HSE03 gives a two-dimensional structure of gallium(II) selenide (lattice parameters set to GaTe values) a calculated band gap of 0.9 eV.
PBE0@PBE predicts that trigonal Mg₂CaSb₂ (space group P3̄m1) (+2.4% [11̄00] uniaxial strain) has a calculated band gap of 1.9 eV.
HSE gives a sheet of SnSSe a calculated band gap of 1.7 eV.
GGA-PBEsol gives orthorhombic Ni₃Pt₂Fe₃ (space group Pmmm) a calculated band gap of 0.0 eV.
HSE predicts that rhombohedral InScN₂ (space group R3̄m) (-1% (0001) biaxial strain) has a calculated band gap of 2.1 eV.
PW91 predicts that tetragonal Al₂InScN₄ (space group I4̄) (+2% (001) biaxial strain) has a calculated band gap of 2.3 eV.
HSE06@PBE gives orthorhombic Zr₂LaNaO₆ (space group Imm2) (-1% [010] uniaxial strain) a calculated band gap of 5.7 eV.
HSE06@PBE gives monoclinic AlGa₂InP₄ (space group Pm) (+2% [001] uniaxial strain) a calculated band gap of 1.9 eV.
In the lab, unstrained CdCl2 (R-3m) shows a band gap of 6.4 eV (single crystal, near-normal-incidence reflectance). HSE06@PBE predicts that rhombohedral cadmium(II) chloride (space group R3̄m) (+1.5% strain along [11̄00], no Poisson relaxation) has a calculated band gap of 4.7 eV.
PBE0 gives monoclinic Al₂InSc₃N₆ (space group C2) (-1% [001] uniaxial strain) a calculated band gap of 3.2 eV.
HSE gives tetragonal Sn₂Ge₂Se₃Te (space group P4/mmm) (under an applied pressure of 1 GPa) a calculated band gap of 0.0 eV.
r2SCAN0 gives tetragonal Cd₄SSeTe₂ (space group P4̄2m) a calculated band gap of 2.2 eV.
Experiment gives Be (P63/mmc) a band gap of 0 eV (a metal, no gap). PBE+D3(BJ) gives Be (space group P63/mmc) a calculated band gap of 0.0 eV.
GGA-PBEsol gives monoclinic Zr₂Hf₂S₇Se (space group Cm) a calculated band gap of 0.2 eV.
GGA-PBE predicts that a two-dimensional structure of W₂Se₃S (+2% equibiaxial in-plane strain) has a calculated band gap of 1.3 eV.
In experiments on unstrained CdTe (F-43m), the band gap is 1.5 eV (bulk). GGA-PBEsol gives zinc blende cadmium telluride (lattice parameters set to HgTe values) a calculated band gap of 0.6 eV.
In the lab, unstrained BN (hexagonal, P63/mmc) shows a band gap of 6.4 eV (approximate). HSE06@PBE predicts that h-BN (space group P63/mmc) (-1% biaxial strain in the (0001) plane) has a calculated band gap of 4.9 eV.
GGA-PBE predicts that trigonal CoIrRu₂ (space group P3m1) (+1% (0001) biaxial strain) has a calculated band gap of 0.0 eV.
r²SCAN gives tetragonal NiPtIr₃Si₅ (space group P4mm) a calculated band gap of 0.0 eV.
As measured, Pd3La (Pm-3m) has a band gap of 0 eV (a metal, no gap). PBEsol+SOC predicts that AuCu3-type Pd₃La has a calculated band gap of 0.0 eV.
HSE03 gives 2H-copper indium oxide (space group P6₃/mmc) a calculated band gap of 1.2 eV.
r²SCAN gives Ru4Pd3 (space group R3) (at 10 GPa) a calculated band gap of 0.0 eV.
HSE predicts that rhombohedral Cu₃NaO₂ (space group R3̄m) (under an applied pressure of 5 GPa) has a calculated band gap of 2.8 eV.
PBE0@PBE predicts that hexagonal InBN₂ (space group P6̄2m) has a calculated band gap of 2.8 eV.
As measured, unstrained ZnTe (cubic, F-43m) has a band gap of 2.2 eV (298 K). HSE gives zinc blende ZnTe (+2.4% (001) biaxial strain) a calculated band gap of 1.5 eV.
DFT-LDA predicts that a two-dimensional structure of Ge₂SSe (+2% uniaxial strain along the shortest lattice vector) has a calculated band gap of 1.0 eV.
HSE predicts that Ba2TiSnO6 (space group Amm2) (+1.6% uniaxial strain along [100]) has a calculated band gap of 3.7 eV.
GGA-PBEsol predicts that monoclinic Sn₂Si₃GeN₈ (space group Pm) has a calculated band gap of 1.9 eV.
Experimentally, WSeS (P3m1) has an optical gap of 1.89 eV (film, 1 layer, 4 K, reflectance contrast and photoluminescence). PBE+D3(BJ) predicts that hexagonal tungsten sulfoselenide (space group P6̄m2) (-1.2% (0001) biaxial strain) has a calculated band gap of 0.6 eV.
Measurements on LaScO3 (Pnma) find a band gap of 6.0 eV (onset of optical conductivity). PBEsol0 predicts that trigonal lanthanum scandate (space group P3m1) has a calculated band gap of 5.8 eV.
HSE predicts that HfMoSe4 (space group Cmmm) has a calculated band gap of 0.0 eV.
GGA-PBEsol gives tetragonal AlSc₂YN₄ (space group I4/mmm) (+2% [100] uniaxial strain) a calculated band gap of 0.2 eV.